Simulation summary

formula, space group, case, theory, remark, result, experimental value
CrMoNi6, Pmm2, 1 + 1 superlattice, PBE, -, average nearest-neighbor distance around Cr (CN = 12) 2.529 Å, -
LiAg2Ge, Fm-3m, -, PBEsol, -, mean atomic volume 15.6 Å^3/atom, volume 15.82 Å³/atom (diffraction)
germanium selenide (GeSe), -, 2D form, rev-vdW-DF2, doubtful, ionization energy 6.32 eV, -
tantalum molybdenum selenide TaMoSe₄, P6̄m2, -, optB88-vdW, doubtful: it includes the strain energy of another functional's geometry, formation energy per atom -0.73 eV atom⁻¹, -
ordered Ba₀.₅Sr₀.₅ZnNF, P4mm, 1/1 SL, PET-MAD-S 1.6 (machine-learned potential), -, bulk modulus B 81 GPa, -
alpha-Ti, P63/mmc, -, PBEsol, -, "DOS near EF (about ±0.4 eV) 1.207 states/eV per atom; Drude ħω_p (rms average over x, y and z) 3.952 eV; in-plane Drude plasma frequency 3.900 eV; unscreened plasma frequency along c 4.055 eV; orientationally averaged ρλ figure of merit 11.34 10⁻¹⁶ Ω m²; basal-plane ρλ 12.45 10⁻¹⁶ Ω m²", plasma energy 2.52 eV (Drude fit by eye to infrared optical constants)
CdHgSSe, P2221, 1 + 1 superlattice, PBE, -, average nearest-neighbor distance around Hg (CN = 4) 2.656 Å, -
ordered Sr₀.₅Ba₀.₅Hf₀.₅Zr₀.₅O₃, P4mm, 1/1 SL, optB86b-vdW, -, calculated band gap Eg 3.41 eV, -
antimony triselenide (Sb₂Se₃), -, "2D form, 2L, θ = 180°, Se aligned over a deeper Se atom", r²SCAN+D3(BJ), -, conduction band minimum below the vacuum level 4.77 eV, -
ordered Cd₀.₅Mg₀.₅S₀.₅Se₀.₅, P3m1, -, MACE-MPA-0 (machine-learned potential), -, formation energy per atom -0.98 eV atom⁻¹, -
Pt2NiPdGe4, Pm, 1 + 1 superlattice, SevenNet-l3i5 (machine-learned potential), -, VRH shear modulus G 28.27 GPa; E_Hill 79.06 GPa; maximum phonon frequency at Γ (simulation cell) 230.9 cm-1, -
manganese bismuth telluride MnBi₂Te₄, -, "2D form, two monolayers in the same orientation, tellurium above bismuth", PBE+rVV10L+U, -, conduction band minimum below the vacuum level 4.11 eV, -
Y2AlGaN4, P3m1, 1 + 1 superlattice, HSE06@PBE, -, calculated band gap Eg 2.33 eV, -
Nb₄CNO₂, R3̄m, 2/2 SL, PBEsol, -, DOS near EF (about ±0.4 eV) 0.437 states/eV per atom, -
intermetallic La₃Sc, Imm2, -, r²SCAN, -, formation energy per atom 0.06 eV atom⁻¹, -
ordered Mg₀.₅Zn₀.₅SnSe₂, Pm, 1/1 SL, PBEsol, -, crystal density 5.022 g/cm^3; mean NN distance 2.574 Å; lattice parameter a 4.058 Å; lattice constant b 4.214 Å; lattice parameter c 12.43 Å; lattice parameter β (conventional cell) 90.84 deg, -
CoNiSi2, Pmm2, -, PBEsol, -, net spin moment 0.06 μ_B/atom, -
anatase hafnia, -, -, PBEsol, -, calculated band gap Eg 4.33 eV, "HfO2 (monoclinic, P21/c): band gap 6.0 eV (approximate)"
Hf₂CN, P4/mmm, 3/3 SL, PBE, -, calculated band gap Eg 0.00 eV, -
barium tantalum oxide BaTaO₃, Pm3̄m, -, PBEsol, -, crystal density 9.018 g/cm^3; mean NN distance 2.204 Å; lattice parameter a 4.070 Å; average nearest-neighbor distance around Ta (CN = 6) 2.035 Å, -
ordered In₀.₅Ga₀.₅Se₀.₅S₀.₅, Pm, 1/1 SL, PET-OMAD-S (machine-learned potential), -, θD from the mean sound velocity 224.9 K, -
intermetallic MnNi₃Al₂Zn₂, P4mm, 2/2 SL, MACE-MPA-0 (machine-learned potential), -, θD from the mean sound velocity 401.0 K, -
iridium cobalt silicide IrCoSi₂, Pmc2₁, -, PBEsol, -, calculated band gap Eg 0.00 eV, -
Pd2AgSn, Fm-3m, -, SevenNet-l3i5 (machine-learned potential), -, mean atomic volume 17.2 Å^3/atom, -